Computed values

Q: What does RPBE give for CaF2-type CoSi2 (at p = 6 GPa)?
A: The volume is 12.7 Å³ per atom.
In experiments on CoSi2 (Fm-3m) at ambient pressure, the volume is 12.87 Å³/atom (diffraction).

Q: What does DFT (PBEsol) give for Cu1 Ga1 O2 [#33]?
A: The longest distance from O to its first shell of neighbours is 1.951 Å.

Q: What does MACE-MPA-0 (machine-learned potential) give for Ge1 N2 Ti1 [#166]?
A: The volume is 11.9 Å³ per atom.

Q: What does PBE+rVV10L give for Pt1 S8 Sn3 [#164] (at the lattice parameters of Sn3PtSe8)?
A: The calculated band gap is 0.38 eV.